{"compound": "ReW2O9", "space_group": "P-3m1", "method": "PBEsol", "density of electronic states g(E) within roughly 0.4 eV on either side of the Fermi level [states/eV per atom]": 0.135, "ΔH_mix relative to ReO3 (Pm-3m) and WO3 (Pm-3m) [meV/atom]": -3.208}
{"compound": "ordered Sc0.8In0.2N", "space_group": "Immm, #71", "system": "(0 1 0) surface, slab thickness = 9.1 Å", "method": "rev-vdW-DF2", "remark": "doubtful: it includes the strain energy of another functional's geometry", "surface energy σ [J m-2]": 1.4}
{"compound": "RhCo", "space_group": "Amm2", "method": "MACE-MPA-0 (machine-learned potential)", "G_VRH [GPa]": 115.7, "Hill-averaged Young's modulus [GPa]": 295.8}
{"compound": "HfSnSSe3", "space_group": "P3m1", "system": "neutral Se-on-Sn antisite, 24-atom cell", "method": "PBE", "computed largest energy gap near the Fermi level [eV]": 0.338, "computed HOMO-LUMO gap [eV]": 0.338}
{"compound": "α-potassium bifluoride", "space_group": "I4/mcm, #140", "system": "(1 0 0) surface, slab thickness = 5.5 Å", "method": "r2SCAN", "separation of the film's two opposite outermost atomic planes [Å]": 4.280, "minimum nearest-neighbour distance [Å]": 1.056}
{"compound": "SnSiGeO6", "space_group": "P1, #1", "method": "r2SCAN", "average volume per atom [Å³/atom]": 14}
{"compound": "ScInO3", "space_group": "C2/m, #12", "system": "(0 0 1) surface, slab thickness = 13.1 Å", "method": "PBEsol", "⟨d_NN⟩ [Å]": 2.077, "separation of the film's two opposite outermost atomic planes [Å]": 10.93, "minimum nearest-neighbour distance [Å]": 1.981}
{"compound": "Na2ClF", "space_group": "P4/mmm, #123", "system": "(1 1 0) surface, slab thickness = 5.3 Å", "method": "PBE", "E_vac − E_VBM [eV]": 6.9}
{"compound": "W2MoSi6", "space_group": "Fmmm", "method": "PET-MAD-S 1.6 (machine-learned potential)", "G_VRH [GPa]": 174.0, "Hill-averaged Young's modulus [GPa]": 404.2}
{"compound": "ordered Zr0.5Ti0.5O2", "space_group": "Pmma, #51", "system": "(1 0 0) surface, slab thickness = 5.8 Å", "observed": "bulk Zr0.5Ti0.5O2 (alloy, Pbcn): band gap = 3.65 eV (diffuse reflectance at room temperature)", "method": "PBE", "computed min. direct gap [eV]": 2.542}
{"compound": "SbI3Cl2F6", "space_group": "P-1, #2", "method": "PBE+D3(BJ)", "density ρ [g/cm^3]": 3.733, "⟨d_NN⟩ [Å]": 2.098, "cell parameter a [Å]": 6.312, "lattice parameter b [Å]": 6.333, "length of lattice vector c [Å]": 7.700, "average Cl nearest-neighbor distance [Å]": 2.332}
{"compound": "spinel tin nitride", "space_group": "Fd-3m, #227", "system": "neutral vacant Sn site (VSn) (6-fold site), 28-atom host supercell", "method": "mBJ", "net spin magnetisation per cell [Bohr magnetons]": 4, "maximum spin magnetic moment on a single atom [Bohr magnetons]": 0.604}
{"compound": "ScSbSeTe2", "space_group": "Cm, #8", "system": "Ge substituting for Sc (GeSc) (9-fold site), 1 in every 6 substituted", "method": "B3LYP", "remark": "doubtful", "net spin magnetisation per cell [Bohr magnetons]": 1}
{"compound": "ordered Mg0.25Cd0.75O", "space_group": "Pm-3m, #221", "method": "SevenNet-l3i5 (machine-learned potential)", "G_VRH [GPa]": 49.95, "Hill-averaged Young's modulus [GPa]": 132.8, "Poisson's ratio (Voigt–Reuss–Hill average)": 0.330, "longitudinal wave velocity of the polycrystalline aggregate [km s⁻¹]": 5.362, "transverse sound velocity v_t of the polycrystalline aggregate [km s⁻¹]": 2.703, "Debye temperature from elastic constants [K]": 384.5}
{"compound": "CdO (cadmium oxide)", "space_group": "Fm-3m, #225", "observed": "smallest direct gap = 2.3 eV (approximate)", "method": "HSE06", "remark": "doubtful: the step to a band edge, which was taken from another method's bands, may not hold here", "computed min. direct gap [eV]": 1.941}
{"compound": "YNiSb", "space_group": "F-43m", "system": "neutral Ne interstitial, 24-atom cell, from the pure elements", "method": "r2SCAN", "E_f [eV]": 2.0}
{"compound": "NbVO4", "space_group": "I-4m2, #119", "method": "PET-OMat-S (machine-learned potential)", "average volume per atom [Å³/atom]": 13}
{"compound": "GeSSe", "space_group": "P3m1", "system": "sheet, 3 layers", "method": "r2SCAN+D3(BJ)", "remark": "doubtful: the smearing may have much effect on the result", "E_vac − E_CBM [eV]": 6.2}
{"compound": "InLiOTe", "space_group": "Pmm2, #25", "system": "Ga substituting for In (GaIn), 1 in every 8 substituted", "method": "MACE-MPA-0 (machine-learned potential)", "remark": "doubtful: it relaxed to a cell whose proportions differ from the given one's by over 8%", "ΔE_sub [eV]": -0.5}
{"compound": "ordered Ga0.5Al0.25In0.25As0.25Sb0.75", "space_group": "Cm, #8", "method": "PBEsol", "highest phonon frequency at q = 0 for the cell used in the calculation [cm⁻¹]": 308.2, "ΔH_mix relative to Ga2Al2AsSb3 (Cm) and Ga2In2AsSb3 (Cm) [meV/atom]": 13.54}
{"compound": "CdCr6Ge", "space_group": "Pm-3, #200", "system": "neutral Ge-on-Cd antisite (GeCd), 32-atom host supercell", "method": "PBEsol", "density of electronic states g(E) within roughly 0.4 eV on either side of the Fermi level [states/eV per atom]": 0.771}
{"compound": "Zn2PdAu", "space_group": "Fm-3m, #225", "method": "PET-OMat-S (machine-learned potential)", "average volume per atom [Å³/atom]": 15}
{"compound": "CuCo", "space_group": "P-6m2, #187", "system": "(11-20) surface, slab thickness = 6.1 Å", "method": "PBEsol", "⟨d_NN⟩ [Å]": 2.363, "separation of the film's two opposite outermost atomic planes [Å]": 4.922, "minimum nearest-neighbour distance [Å]": 2.287}
{"compound": "SnTiS2Se2", "space_group": "Pm, #6", "system": "2D slab, 2 layers thick", "method": "PBE+D3(BJ)", "⟨d_NN⟩ [Å]": 2.504, "thickness d from the bottommost to the topmost atom [Å]": 9.049, "mean interlayer distance [Å]": 5.899}
{"compound": "Co2MoTa", "space_group": "Cmmm, #65", "system": "Pd substituting for Co (PdCo), 12.5% Pd substitution", "method": "PBEsol", "cell parameter a [Å]": 5.357, "lattice parameter b [Å]": 7.385, "length of lattice vector c [Å]": 2.698, "average distance from the dopant site to its 12 nearest neighbors [Å]": 2.698, "volume change per atom [%]": 2.236}
{"compound": "BiSb3Te6", "space_group": "Cm, #8", "system": "neutral vacant Sb site (VSb) (site 2 of 3), 30-atom host supercell", "method": "PBE+D3(BJ)", "remark": "doubtful", "net spin magnetisation per cell [Bohr magnetons]": 0.343, "maximum spin magnetic moment on a single atom [Bohr magnetons]": 0.025}
{"compound": "ordered W0.5Mo0.5Se1.5Te0.5", "space_group": "C2/m, #12", "system": "2D slab, 2 layers thick", "method": "HSE06@PBE", "E_vac − E_CBM [eV]": 3.3}
{"compound": "hcp Li", "space_group": "P63/mmc", "system": "(0001) surface, 5.0 Å film", "observed": "Li (phase not stated): work function = 2.9 eV (relatively uncertain value, field emission)", "method": "PBEsol", "work function φ [eV]": 3.4}
{"compound": "Ge3As4", "space_group": "I-43d, #220", "system": "Al substituting for Ge (AlGe), 1 in every 12 substituted", "method": "PBE", "ΔE_sub [eV]": -0.4}
{"compound": "ordered In0.75Al0.25P", "space_group": "R3m, #160", "system": "Zn substituting for Al (ZnAl), 1 in every 4 substituted", "method": "PBEsol", "cell parameter a [Å]": 4.066, "length of lattice vector c [Å]": 40.10, "average distance from the dopant site to its 4 nearest neighbors [Å]": 2.406, "volume change per atom [%]": -0.409}
{"compound": "Ca2F3Cl", "space_group": "R3m", "method": "WC", "remark": "doubtful", "direction-averaged hole mass m_h (harmonic mean) [mₑ]": 1.944}
{"compound": "In4Sc3Y5N12", "space_group": "I-4m2, #119", "method": "PBEsol", "E_f [eV/atom]": -1.2}